DFT results

r2SCAN predicts that Sr<sub>2</sub>Ca<sub>2</sub>Bi<sub>2</sub>O (#139) has a shear modulus of 32 GPa and a Young's modulus of 78 GPa.
HSE06 gives Ag<sub>2</sub>HgGeTeS<sub>3</sub> (#8) a calculated least direct gap of 0.85 eV and a calculated band gap with spin-orbit coupling of 0.77 eV.
r2SCAN+U predicts that Cu<sub>23</sub>MnO<sub>24</sub> (#2) has a largest atomic moment of 3.92 μB, a magnetisation of 0.00 T and a lead of parallel spins over the best other order of -29 meV per magnetic atom.
r2SCAN gives the (310) facet of CaCu<sub>4</sub>Ga<sub>2</sub> (#136) (remark: on (310), next to Ca, Cu and Ga) a barrier to splitting adsorbed N2 in r2SCAN of 1.53 eV, a barrier to splitting gaseous N2 in r2SCAN of 1.16 eV, an energy of N2's fragments side by side in r2SCAN of -0.27 eV and a transition-state energy for splitting N2 in r2SCAN of 1.162 eV.
r2SCAN predicts that MnPt4Zn3 (P4/mmm) has a bulk modulus of 192 GPa.
r2SCAN+rVV10 gives MgGe<sub>2</sub>O<sub>5</sub> (#2) a net moment of 0.00 μB per atom.
HSE06 predicts that MgBe<sub>2</sub>Te<sub>3</sub> (#9) has a calculated band gap of 2.76 eV.
r2SCAN+rVV10 predicts that HfZrCN (#160) has an energy of formation of -1.60 eV per atom.
a fit to the RPA's screening (on r2SCAN's bands) predicts that LN-type zinc metatitanate has an inverse range of the screening of 1.47 Å⁻¹.
r2SCAN predicts that the (0001) facet of Ca<sub>2</sub>Zn<sub>7</sub> (#166) has a work function of 2.62 eV.
DD-RSH-CAM with spin-orbit coupling gives Ba6Sc2Ga4O15 (Cc) a calculated excess of the least direct gap over the band gap by DD-RSH-CAM of 0.00 eV.
r2SCAN, against HSE06's band edges predicts that Sn-site Bi (Bi<sub>Sn</sub>) in ZnIn<sub>2</sub>SnP<sub>4</sub> (#121) has a defect's donor level, below the conduction-band bottom of 0.84 eV, a defect's acceptor level, above the valence-band top of 1.15 eV, a defect's deepest level, from the nearer band edge of 0.62 eV, a peak of the defect's emission of 0.64 eV and a defect's classical barrier to capture of 0.52 eV.
PBEsol predicts that the (113) facet of Pd<sub>9</sub>ZnSb<sub>2</sub> (#123) has a surface energy of 1.36 J/m².
r2SCAN+rVV10 predicts that the (11-20) facet of CuPt-ordered In<sub>2</sub>SbAs has an ionization potential of 4.86 eV.
r2SCAN predicts that CaAs<sub>2</sub>P (#2) has an energy of formation of -0.70 eV per atom.
r2SCAN predicts that platinum dibismuthide (#157) has an energy of formation of -0.22 eV per atom.
r2SCAN+rVV10 gives the (100) surface of Bi2TeS5 (P21/m) a surface energy of 0.23 J/m².
r2SCAN predicts that the (10-17) facet of AgZnAl<sub>2</sub> (#166) has a surface energy of 0.84 J/m².
an optimally tuned hybrid predicts that rock-salt magnesium oxide has a calculated band gap of 8.12 eV. In the lab, it shows a band gap of 7.83 eV (rock salt).
r2SCAN+rVV10 gives Ag<sub>8</sub>Cd<sub>3</sub>ZnSi<sub>4</sub>Te<sub>8</sub>Se<sub>8</sub> (#5) a density of 5.71 g/cm³, an energy above competing phases of 66 meV/atom and a cohesive energy of 3.16 eV/atom.
the study of a defect in HSE06 (with r2SCAN's lattice and size correction) predicts that Sn on Y's site in Y2MoO6 (C2/c) has a defect's donor level by HSE06, below the conduction-band bottom of 0.68 eV and a defect's deepest level by HSE06, from the nearer band edge of 0.68 eV.
r2SCANh predicts that Al<sub>4</sub>C<sub>2</sub>SeS (#82) has a volume of 15.7 Å³ per atom.
r2SCAN gives the (211) facet of InRh<sub>2</sub>S<sub>4</sub> (#227) a surface energy of 0.74 J/m².
derived from HSE06, and from the study of self-trapping (r2SCAN, with the carrier's self-interaction removed), with any spin-orbit correction gives Zn<sub>2</sub>GeS<sub>4</sub> (#121) a calculated band gap, with any spin-orbit shift, less the depth of the self-trapped hole's level of 2.97 eV.